Simulation summary

HSEsol gives tetragonal BaSb2Te4 (I-42d, No. 122) a theoretical smallest direct gap of 1.62 eV, a theoretical band gap with SOC of 1.25 eV, a D_calc of 5.95 g cm⁻³ and a decomposition energy (negative if stable) of 100 meV atom⁻¹.

r2SCAN meta-GGA gives tetragonal Li3Be2PO4F4 (I-4, No. 82) a theoretical smallest direct gap of 7.45 eV.

r2SCAN meta-GGA gives orthorhombic SnSr3OSe4 (Pna2_1, No. 33) a theoretical smallest direct gap of 1.70 eV.

HSE06 hybrid DFT gives orthorhombic Re2La2O7 (Cmc2_1, No. 36) a theoretical smallest direct gap of 2.46 eV, a D_calc of 8.57 g cm⁻³ and a decomposition energy (negative if stable) of 83 meV atom⁻¹.

HSE06 hybrid DFT predicts that orthorhombic MgCs2Ge4 (Cmcm, No. 63) has a theoretical smallest direct gap of 1.76 eV and a theoretical band gap with SOC of 1.70 eV.

HSE06 hybrid DFT predicts that wulfenite (MoPbO4) has a theoretical smallest direct gap of 3.88 eV.

HSE06 hybrid DFT gives monoclinic Ag2NaF6 (C2/c, No. 15) a theoretical smallest direct gap of 2.07 eV, a D_calc of 4.32 g cm⁻³ and a decomposition energy (negative if stable) of 61 meV atom⁻¹.

HSE06 hybrid DFT gives monoclinic MnBi2O4 (P2_1/c, No. 14) a theoretical smallest direct gap of 2.65 eV.

HSEsol predicts that hexagonal NaK2Sb (P6_3/mmc, No. 194) has a theoretical smallest direct gap of 0.97 eV and a D_calc of 2.53 g cm⁻³.

r2SCAN meta-GGA gives orthorhombic WBaF8 (P2_12_12_1, No. 19) a theoretical smallest direct gap of 3.96 eV.

HSE06 hybrid DFT gives BeTi2O5 (Cmcm) a theoretical smallest direct gap of 4.26 eV, a D_calc of 3.75 g cm⁻³ and a decomposition energy (negative if stable) of 172 meV atom⁻¹.

HSE06 hybrid DFT gives AlN (Pm-3n) a theoretical smallest direct gap of 3.95 eV. Experiment gives AlN (F-43m) a smallest direct gap of 5.93 eV (film, spectroscopic ellipsometry).

r²SCAN+rVV10 predicts that BiSbSe4 (I41/acd) has a theoretical smallest direct gap of 0.76 eV.

HSE06 hybrid DFT predicts that trigonal RuTiBiO6 (P312, No. 149) has a theoretical smallest direct gap of 1.67 eV and a theoretical band gap with SOC of 1.35 eV.

HSE06 hybrid DFT predicts that tetragonal Ti2MnO6 (I4_1/amd, No. 141) has a theoretical smallest direct gap of 1.97 eV, a D_calc of 4.17 g cm⁻³ and a decomposition energy (negative if stable) of 37 meV atom⁻¹.

r2SCAN meta-GGA predicts that monoclinic AlLa2O4 (P2_1/c, No. 14) has a theoretical smallest direct gap of 2.62 eV.

HSE06 hybrid DFT gives MgHfF6 (Fm-3m) a theoretical smallest direct gap of 9.73 eV.

HSE06 hybrid DFT gives Cd5Mn2Fe8Ga6S28 (I-42m) a theoretical smallest direct gap of 2.10 eV.

r²SCANh predicts that orthorhombic BeMgSe2 (Pna2_1, No. 33) has a theoretical smallest direct gap of 4.40 eV, a theoretical band gap with SOC of 4.27 eV, a D_calc of 3.72 g cm⁻³ and a decomposition energy (negative if stable) of 40 meV atom⁻¹.

HSE06 hybrid DFT gives YMnO4 (I41/amd) a theoretical smallest direct gap of 3.27 eV.

HSE06 hybrid DFT gives orthorhombic AlLi5S4 (Pnma, No. 62) a theoretical smallest direct gap of 4.23 eV.

HSE06 hybrid DFT gives Zr3GeO8 (I-42m) a theoretical smallest direct gap of 5.98 eV, a theoretical band gap with SOC of 5.76 eV, a D_calc of 6.03 g cm⁻³ and a decomposition energy (negative if stable) of 6 meV atom⁻¹.

r²SCAN+rVV10 gives Bi2MnSnS6 (Pmn21) a theoretical smallest direct gap of 0.89 eV.

HSE06 hybrid DFT gives BaMgO2 (P3121) a theoretical smallest direct gap of 4.82 eV.

HSE06 hybrid DFT gives MgReO3 (R3c) a theoretical smallest direct gap of 2.90 eV.

HSE06 hybrid DFT predicts that tetragonal SnAl2Te (I-42d, No. 122) has a theoretical smallest direct gap of 1.72 eV and a theoretical band gap with SOC of 1.46 eV.

r2SCAN meta-GGA predicts that hexagonal Ti2ZnBaN4 (P6_122, No. 178) has a theoretical smallest direct gap of 2.39 eV.

r2SCAN meta-GGA predicts that monoclinic PtY2O5 (C2/m, No. 12) (non-spin-polarized) has a theoretical smallest direct gap of 2.39 eV.

HSE06 hybrid DFT predicts that Mn4HTe2Br3 (P21) has a theoretical smallest direct gap of 1.19 eV.

r²SCAN+U+rVV10 gives triclinic Mo3Ni2Cl14 (P1, No. 1) a theoretical smallest direct gap of 1.03 eV.

r²SCAN+rVV10 predicts that trigonal TiPb2O6 (P321, No. 150) has a theoretical smallest direct gap of 0.96 eV.

HSE06 hybrid DFT gives triclinic AgMnSe2O8 (P-1, No. 2) a theoretical smallest direct gap of 2.55 eV, a D_calc of 4.31 g cm⁻³ and a decomposition energy (negative if stable) of 5 meV atom⁻¹.